Calculated properties

When orthorhombic Ta6V2CrCo3 (#71) is calculated with PBEsol, the atomic volume is 14 Å³ per atom. When AgInTe2 (I-42d) is calculated with PBEsol, the atomic volume is 33 Å³ per atom. Experiment gives it a volume of 33.02 Å³/atom (diffraction). We ran PET-MAD-S 1.6 (machine-learned potential) on tetragonal ordered Zn0.5Hg0.5S (#122) and found that its atomic volume is 23 Å³ per atom. We ran PBEsol+D3(BJ) on tetragonal BiAlO3 (#99) (P = 20 GPa) and found that its atomic volume is 10 Å³ per atom. When CuAu-I ordered In0.5Ga0.5As (#115) (ε_[001] = +1%, uniaxial) is calculated with HSE06, the atomic volume is 26 Å³ per atom. We ran HSE06 on trigonal Ni2Ga2Al (#164) ((0001) in-plane biaxial strain of -1%) and found that its atomic volume is 13 Å³ per atom. We ran r²SCAN+D4 on monoclinic indium oxide fluoride (#14) (remark: doubtful) and found that its atomic volume is 12 Å³ per atom. Measurements on InOF (Fddd) find a volume of 12.48 Å³/atom (diffraction). When Nb2GaC MAX phase (P63/mmc) is calculated with r²SCAN+rVV10, the atomic volume is 14 Å³ per atom. When TaPt2SSe5 (P3m1) (+1.6% biaxial strain in the (0001) plane) is calculated with HSE06+D3(BJ), the atomic volume is 20 Å³ per atom. We ran HSE06 on tetragonal CeFeGe3 (#107) (P = 7.5 GPa) and found that its atomic volume is 17 Å³ per atom. When rhombohedral NaLuPo2 (#166) (ε_[11-20] = +2.4%, uniaxial) is calculated with r2SCAN, the atomic volume is 33 Å³ per atom. We ran PBEsol on BaMn2PAs (I4mm) and found that its atomic volume is 19 Å³ per atom. When tetragonal ordered In0.6Al0.4P (#119) is calculated with r2SCAN, the atomic volume is 24 Å³ per atom. When Cs2Ni4Se3S (Amm2) is calculated with GAM, the atomic volume is 24 Å³ per atom. When tetragonal rubidium tetrabromopalladate(II) (#139) is calculated with PET-OMAD-S (machine-learned potential), the atomic volume is 37 Å³ per atom. When orthorhombic Nb3MoSi2Ge2 (#25) is calculated with PBEsol, the atomic volume is 16 Å³ per atom. We ran LDA on tetragonal Ni2CuGa (#119) and found that its atomic volume is 11 Å³ per atom. We ran PBEsol on SbP3 (R3) and found that its atomic volume is 22 Å³ per atom. We ran PBEsol on zincblende aluminium nitride ((001) in-plane biaxial strain of +1%) and found that its atomic volume is 11 Å³ per atom. In the lab, unstrained AlN (P63mc) shows a volume of 10.43 Å³/atom (diffraction). We ran revTPSS on NiAs-type PtSn (#194) and found that its atomic volume is 20 Å³ per atom. When it is measured, the volume is 19.81 Å³/atom (diffraction). When hexagonal Mg2ZnO3 (#187) ((0001) in-plane biaxial strain of -1%) is calculated with PBEsol, the atomic volume is 11 Å³ per atom. We ran HSE06 on SrLaLiSSe2 (Cmcm) and found that its atomic volume is 26 Å³ per atom. We ran MS1 on Sc4S (R-3m) and found that its atomic volume is 23 Å³ per atom. We ran SOGGA on Sc3GaN4 (Cmmm) (-0.5% biaxial strain in the (010) plane) and found that its atomic volume is 11 Å³ per atom. We ran revTPSS on orthorhombic VWAuPt (#47) and found that its atomic volume is 15 Å³ per atom. When monoclinic HfZrS2Te2 (#8) ((100) in-plane biaxial strain of +1%) is calculated with r²SCAN+D3(BJ), the atomic volume is 28 Å³ per atom. When tetragonal SrNiRuGe2 (#119) ((001) in-plane biaxial strain of -3%) is calculated with PBEsol, the atomic volume is 18 Å³ per atom. When orthorhombic Ag2PtCu2Al3 (#35) is calculated with PBEsol, the atomic volume is 14 Å³ per atom. When hexagonal LaNi3Cu2 (#191) ((0001) in-plane biaxial strain of +2.4%) is calculated with r²SCAN+SOC, the atomic volume is 15 Å³ per atom. When rhombohedral HgAl4As4Se (#160) is calculated with PBEsol, the atomic volume is 24 Å³ per atom. We ran r²SCAN+rVV10 on PdNiGa (P4/nmm) and found that its atomic volume is 13 Å³ per atom. When tetragonal Ti4AgAl5 (#123) is calculated with PET-OMat-S (machine-learned potential), the atomic volume is 16 Å³ per atom.